First-principles data

Task: estimate the DFT-r2SCAN result for monoclinic MgNb5Rh6 [P2/m].
Answer: cell volume per atom 15.6 A^3/atom

Task: estimate the DFT-r2SCAN result for orthorhombic trinickel phosphide [Pnma].
Answer: cell volume per atom 10.8 A^3/atom
Experiment gives Ni3P (I-4) a volume of 10.98 Å³/atom (diffraction).

Q: What does r²SCAN+U give for CoGeO3 [C2/c]?
A: The cell volume per atom is 11.1 A^3/atom.
In experiments on CoGeO3 (C2/c), the volume is 11.11 Å³/atom (diffraction).

Task: estimate the r²SCAN+U+rVV10 result for monoclinic VCl3·6H2O [P21/c].
Answer: cell volume per atom 10.4 A^3/atom

Task: estimate the r²SCAN+U result for rhombohedral Li2HgMnCl6 [R3].
Answer: cell volume per atom 21.3 A^3/atom

Task: estimate the DFT-r2SCAN result for triclinic Nb2V5W4 [P-1].
Answer: cell volume per atom 15.1 A^3/atom

Q: What does DFT-r2SCAN give for monoclinic Y2Sc3Sn4 [P21/c]?
A: The cell volume per atom is 25.2 A^3/atom.

Q: What does r²SCAN+rVV10 give for Na2TlOsBr8 [P2/m]?
A: The cell volume per atom is 28.6 A^3/atom.

Q: What does DFT-r2SCAN give for orthorhombic Sc4Rh3Au [Pmmm]?
A: The cell volume per atom is 17.3 A^3/atom.

Task: estimate the DFT-r2SCAN result for elpasolite Cs2KYF6.
Answer: cell volume per atom 21.0 A^3/atom
In the lab, it shows a volume of 21.06 Å³/atom (diffraction).

Q: What does DFT-r2SCAN give for tetragonal Ca2LaGaO [P4/mmm]?
A: The cell volume per atom is 23.0 A^3/atom.

Q: What does r²SCAN+rVV10 give for C8H16CuF6N4O4 [C2/c]?
A: The cell volume per atom is 8.5 A^3/atom.

Task: estimate the r²SCAN+rVV10 result for triclinic C10H6CoN6NaO8 [P-1].
Answer: cell volume per atom 10.3 A^3/atom
Experiment gives C10H6CoN6NaO8 (P-1) a volume of 10.81 Å³/atom (293 K, diffraction).

Task: estimate the DFT-r2SCAN result for orthorhombic IrInGa [Pnma].
Answer: cell volume per atom 17.1 A^3/atom

Q: What does DFT-r2SCAN give for monoclinic Sc4CoNi [C2/c]?
A: The cell volume per atom is 19.3 A^3/atom.

Task: estimate the r²SCAN+rVV10 result for orthorhombic La2SnN [Cccm].
Answer: cell volume per atom 28.6 A^3/atom

Q: What does DFT-r2SCAN give for NiRhSi [P4/nmm]?
A: The cell volume per atom is 12.1 A^3/atom.

Task: estimate the DFT-r2SCAN result for tetragonal LiV4Ru5 [P4/mmm].
Answer: cell volume per atom 13.1 A^3/atom

Q: What does DFT-r2SCAN give for tetragonal ScAu2Zn2 [I4/mmm]?
A: The cell volume per atom is 17.8 A^3/atom.

Task: estimate the r²SCAN+rVV10 result for Cs2Ca2BiSb [P4mm].
Answer: cell volume per atom 43.5 A^3/atom

Q: What does DFT-r2SCAN give for monoclinic Cu8GeSe6 [Cc]?
A: The cell volume per atom is 18.4 A^3/atom.

Task: estimate the DFT-r2SCAN result for YNiCuSn2 [I-4m2].
Answer: cell volume per atom 20.0 A^3/atom

Q: What does r²SCAN+U give for ScPuO5 [C2/c]?
A: The cell volume per atom is 13.9 A^3/atom.

Q: What does r²SCAN+rVV10 give for orthorhombic RbLi2As [Pmmn]?
A: The cell volume per atom is 24.6 A^3/atom.